Within RPBE, Al2Gd in Fd-3m is found to have a single-crystal elastic constant C33 of 154 GPa, a single-crystal elastic constant C44 of 55.2 GPa and a single-crystal elastic constant C66 of 55.2 GPa. In experiments on Al2Gd (Fd-3m), the C44 is 64.61 GPa (4 K, measured elastic constants). delafossite CrCuO2 was studied in DFT (LDA), where its single-crystal elastic constant C33 equals 594 GPa, its single-crystal elastic constant C44 equals 40.1 GPa and its single-crystal elastic constant C66 equals 39.4 GPa. When it is measured, the C33 is 470 GPa (experimental value quoted from Aktas et al.).